SevenNet-l3i5 (machine-learned potential) predicts that LiSbTi2S6 (R3) has a lowest optical phonon at the zone centre (negative if imaginary) of 59.21 cm⁻¹. PBEsol gives AsSbSr₃ (No. 221) a volume of 38.1 Å³/atom. PBEsol predicts that CoFePt (No. 156) has a Drude plasma energy (along c) of 5.090 eV, a resistivity times mean free path, ρλ (mean over directions) of 6.664 10⁻¹⁶ Ω m², a resistivity times mean free path, ρλ (in the basal plane) of 5.551 10⁻¹⁶ Ω m² and a resistivity times mean free path, ρλ (along c) of 11.12 10⁻¹⁶ Ω m². PBE0@PBE predicts that BrNaO₃ (No. 198) (with the lattice vectors of NaO₃Cl) has a calculated smallest direct gap of 6.861 eV. PET-MAD-S 1.6+D3(BJ) (machine-learned potential) predicts that 33R-SiC (R3m) (-1% uniaxial strain along [1-100]) has an energy relative to the unstrained cell of 1.351 meV/atom and a uniaxial stress, positive in tension of -4.291 GPa. PBEsol predicts that CoNiRuSi₆ (No. 156) has a volume of 13.4 Å³/atom. HSEsol gives ordered Sn₀.₁₂₅Si₀.₈₇₅ (No. 6) a calculated smallest direct gap of 0.555 eV. HSEsol predicts that zinc blende Si₀.₅Ge₀.₅ (+3.6% biaxial strain parallel to (110)) has a calculated smallest direct gap of 1.469 eV. SevenNet-l3i5 (machine-learned potential) gives CoFeNiPd (No. 47) (uniaxial strain ∥ [010]: -1.5%) a volume of 12.2 Å³/atom. GW (G0W0 from PBE) gives B1 lead telluride (uniaxial strain ∥ [001]: -1.2%) a calculated band gap of 1.02 eV. In the lab, unstrained PbTe (Fm-3m) shows a band gap of 0.3 eV (298 K). PBEsol gives brannerite-type zinc metavanadate (uniaxial strain ∥ [010]: -2.4%) (remark: doubtful: the cell isn't fully relaxed) a hole mass (harmonic mean over directions) of 1.248 m_e, an energy relative to the unstrained cell of 2.881 meV/atom and a uniaxial stress, positive in tension of -3.495 GPa. PBE gives HfZr2N3 (P21/m) (+1.5% uniaxial strain along [100]) a density of states within about 0.4 eV of the Fermi level of 0.314 states/eV per atom, an energy relative to the unstrained cell of 2.898 meV/atom and a uniaxial stress, positive in tension of 5.156 GPa. PBE0@PBE predicts that magnesium phosphide (No. 164) (-1% biaxial strain parallel to (0001)) has a calculated smallest direct gap of 3.405 eV. In experiments on unstrained Mg3P2 (Ia-3), the band gap is 1.6 eV (approximate value). PBEsol gives AlAsCr₂ (No. 4) (-3% biaxial strain parallel to (100)) a density of states within about 0.2 eV of the Fermi level of 1.026 states/eV per atom, a spin polarisation near the Fermi level of 2.08 %, a largest spin moment on one atom of 0.167 μB and a mean in-plane stress, positive in tension of -9.901 GPa. PBE+D3(BJ) predicts that pyrite-type rhodium diselenide has a lattice constant a of 6.025 Å, a density of 7.921 g/cm³, a mean distance to the nearest neighbour of 2.501 Å and a shortest distance from Rh to another atom of 2.501 Å. Measurements on RhSe2 (Pa-3) find a = 6.002 Å (pyrite) and a density of 8.012 g/cm³ (pyrite, powder, X-ray density). PBE predicts that Na3BiO4 (I-42m) has a density of 4.024 g/cm³, a mean distance to the nearest neighbour of 2.145 Å, a lattice constant a of 5.244 Å, a lattice constant c of 10.27 Å and a mean distance from the Bi site to its 4 nearest neighbours of 2.028 Å. PBEsol gives AlBN₂ (No. 156) (-1% biaxial strain parallel to (0001)) a hole mass (harmonic mean over directions) of 0.852 m_e, an energy relative to the unstrained cell of 3.059 meV/atom and a mean in-plane stress, positive in tension of -5.824 GPa. PBEsol predicts that Chevrel phase CaMo₆S₈ (uniaxial strain ∥ [0001]: +1.6%) has an energy relative to the unstrained cell of 2.450 meV/atom and a uniaxial stress, positive in tension of 2.772 GPa. LDA gives rutile hafnium oxide a lowest optical phonon at the zone centre (negative if imaginary) of 97.69 cm⁻¹, a mean electronic relative permittivity of 4.757, a long-wavelength refractive index (mean over directions) of 2.181 and a birefringence (extraordinary less ordinary index) of 0.134. Measurements on HfO2 (phase not stated) find an electronic permittivity of 4 (from refractive index squared) and a refractive index of 2.122 (at 589 nm). PBE gives LiCuS (P-42m) a volume of 14.6 Å³/atom. PBEsol predicts that Pb2Si (Imm2) (at 4 GPa) has a lattice constant a of 4.346 Å, a lattice constant b of 13.23 Å, a lattice constant c of 6.346 Å, a density of 8.055 g/cm³ and a mean distance to the nearest neighbour of 2.655 Å. LDA predicts that ScAlN2 (I41/amd) has a volume of 9.6 Å³/atom. PBEsol predicts that GeO₈Si₂Ti (No. 71) (-1% biaxial strain parallel to (100)) has a volume of 8.8 Å³/atom. PET-OMAD-S (machine-learned potential) gives In5GaAs6 (Pm) (remark: without LO-TO splitting) a highest zone-center phonon frequency of 233 cm-1. r2SCAN gives SiGe3O8 (C2) (+2% uniaxial strain along [010]) a hole mass (harmonic mean over directions) of 2.736 m_e, an energy relative to the unstrained cell of 0.480 meV/atom and a uniaxial stress, positive in tension of 0.799 GPa. PBE gives CoPt (No. 221) (remark: without LO-TO splitting) a highest zone-center phonon frequency of 196 cm-1. PET-MAD-S 1.6 (machine-learned potential) predicts that Br₂FLi (No. 123) (remark: without LO-TO splitting) has a highest zone-center phonon frequency of 287 cm-1. HSE06@PBE gives MgS₆Zn₅ (No. 156) a calculated band gap of 3.64 eV. PET-OMat-S (machine-learned potential) gives K₂Li₈NbO₁₀V (No. 1) a volume of 11.1 Å³/atom. vdW-DF gives AlAs₂In₂P (No. 8) (uniaxial strain ∥ [010]: +1.6%) a hole mass (harmonic mean over directions) of 0.178 m_e. PBE gives Cr₆Ge₆Y (No. 191) (uniaxial strain ∥ [0001]: -0.5%) a calculated band gap of 0.00 eV. In experiments on unstrained Cr6Ge6Y (P6/mmm), the band gap is 0 eV (a metal, no gap). PBEsol predicts that ordered YIn₀.₅Ga₀.₅O₃ (No. 187) (uniaxial strain ∥ [112̄0]: +2%) has a mean electron effective mass of 0.37 m_e.